Computed values

compound  symmetry  system  theory  remark  result  measured
SnSiO$_4$  -  (100) film, roughly 9 angstroms thick, using the ordered phase's crystallographic axes  PBEsol  -  ionization energy 7.42 eV  -
hexagonal BN  P$\bar{6}$m2, hexagonal  -  HSE06@PBE  -  theoretical band gap 5.63 eV  optical gap = 6.04 eV (deep-UV cryogenic micro-photoluminescence of the exciton)
NbMn  -  (010) film, thickness ≈ 11 Å, indexed as {110} in the underlying cubic cell, Ti substituted for the outermost Mn  PBEsol  -  density of states within about 0.2 eV of the Fermi level 1.077 states/eV per atom  -
trigonal ScInAlN$_3$  P3m1, trigonal  (11$\bar{2}$0)-oriented surface, film 7.8 angstroms in thickness  PET-MAD-S 1.6 (machine-learned potential)  -  surface energy 2.41 J/m2  -
RuNiAl2  P4/mmm  -  LDA  -  density of states within about 0.2 eV of the Fermi level 0.347 states/eV per atom; mean Fermi velocity 5.354 10⁵ m/s  -
GaAlP$_2$  -  (11-20) film, thickness ≈ 8 Å, indexed as {110} in the underlying cubic cell, As substituted for the outermost P  vdW-DF  -  theoretical band gap 1.22 eV  -
trigonal CdHg$_2$Te$_3$  P3m1, trigonal  (11$\bar{2}$0)-oriented surface, film 4.6 angstroms in thickness  PBEsol  -  ionization energy 5.12 eV  -
LuAlO3  R3c  Cd substituting for Al, 25% Cd  PBE0  -  theoretical widest gap near the Fermi level 5.091 eV; theoretical gap between filled and empty levels 0.000 eV; net spin moment of the cell 1 μB; largest spin moment on one atom 0.140 μB  -
ThAgPO  -  (100) film, about 8 Å thick (on the ordered crystal's own axes)  LDA  -  work function 3.53 eV  -
Ruddlesden-Popper Sr2TiO4  I4/mmm  -  PBEsol  -  theoretical widest gap near the Fermi level 1.973 eV; theoretical gap between filled and empty levels 1.973 eV  band gap = 3.52 eV (powder, 295 K, diffuse reflectance)
tetragonal Zr$_3$GeO$_8$  I$\bar{4}$2m, tetragonal  vanadium replacing Zr (8-fold site), 1/6 substitution  PBEsol  -  lattice constant a 4.980 Å; lattice constant c 10.19 Å; mean distance from the doped site to its 8 nearest neighbours 2.108 Å; change in volume per atom -3.169 %  -
PbSrTi2O6  P4mm  Bi substituting for Sr, 1 in 4  PBE  -  lattice constant a 3.918 Å; lattice constant c 8.524 Å; mean distance from the doped site to its 12 nearest neighbours 2.838 Å; change in volume per atom 3.625 %  -
HfSnO4  P21/c  (001) surface, 10.8 Å film  PBEsol  -  theoretical smallest direct gap 2.175 eV  -
SnGeSeTe  R3m  (11-20) surface, 8.3 Å film  PBEsol  -  electron affinity 4.11 eV  -
cubic In$_4$Sb$_3$P  P$\bar{4}$3m, cubic  -  PBE  doubtful  transverse speed of sound in a polycrystal 1.700 km/s; elastic Debye temperature 175.6 K  -
orthorhombic Si$_2$CGe  Pmm2, orthorhombic  neutral antisite C on the Si sublattice (CSi) (next to 2 Ge and 2 Si), supercell size: 32 atoms, reference: pure elements  PET-MAD-S 1.6 (machine-learned potential)  -  formation energy 0.20 eV  -
monoclinic HfVS$_4$  C2/m, monoclinic  -  optB88-vdW  -  net magnetic moment 0.17 μB/atom  -
monoclinic CoNiAl$_2$  P2$_1$, monoclinic  -  PET-OMat-S (machine-learned potential)  -  formation energy -0.52 eV/atom  -
CsNC  Amm2  (010) surface, 11.5 Å film  r2SCAN  -  ionization energy 6.01 eV  -
orthorhombic HfZrSiGe  Pmn2$_1$, orthorhombic  -  PET-MAD-S 1.6 (machine-learned potential)  -  volume 17.9 Å³/atom  -
monoclinic Mg$_2$TiSiO$_6$  Cm, monoclinic  neutral Mg monovacancy (VMg) (6-fold site), simulation box of 30 atoms  HSE06  doubtful: the moment doesn't fit the electron count, so bands are partly filled on this k-mesh  theoretical widest gap near the Fermi level 2.103 eV; theoretical gap between filled and empty levels 0.000 eV; net spin moment of the cell 1.75 μB; largest spin moment on one atom 0.562 μB  -
hexagonal HfN  P6$_3$/mmc, hexagonal  (10$\bar{1}$0)-oriented surface, film 10.9 angstroms in thickness  WC  doubtful: it includes the strain energy of another functional's geometry  surface energy 2.40 J/m2  -
rhombohedral ScVNO  R3m, rhombohedral  -  PBEsol  doubtful  lowest optical phonon at the zone centre (negative if imaginary) 240.2 cm⁻¹  -
orthorhombic TiSi  Cmmm, orthorhombic  (100)-oriented surface, film 10.8 angstroms in thickness  PBE  -  work function 3.82 eV  -
MnBi  P63/mmc  (10-10) surface, 14.9 Å film  PBE  -  work function 4.29 eV  -
orthorhombic TaW  Cmme, orthorhombic  (010)-oriented surface, film 6.9 angstroms in thickness  EAM (force field)  -  surface energy 2.24 J/m2  -
tetragonal IrPt$_3$  P4/mmm, tetragonal  (110)-oriented surface, film 4.0 angstroms in thickness  PBE  -  mean distance to the nearest neighbour 2.646 Å; distance between the film's outermost nuclei 1.934 Å; shortest distance between two atoms 2.559 Å  -
monoclinic HfNb$_2$TiC$_4$  C2/m, monoclinic  (010)-oriented surface, film 6.3 angstroms in thickness  PBEsol  -  surface energy 3.64 J/m2  -
β-TaNO  P21/c  (001) surface, 10.3 Å film  r2SCAN  -  electron affinity 5.03 eV  -
CaAgP  P-62m  (10-10) surface, 6.1 Å film  PBE  doubtful  work function 2.85 eV  -
L10 PdPt  P4/mmm  -  PBE  -  density 16.26 g/cm³; mean distance to the nearest neighbour 2.791 Å; mean distance from Pt to its 12 nearest neighbours 2.792 Å; mean distance from Pd to its 12 nearest neighbours 2.792 Å  -
Mo$_4$Se$_3$STe$_4$  -  sheet  PBEsol  -  mean electron effective mass 2.35 m_e  -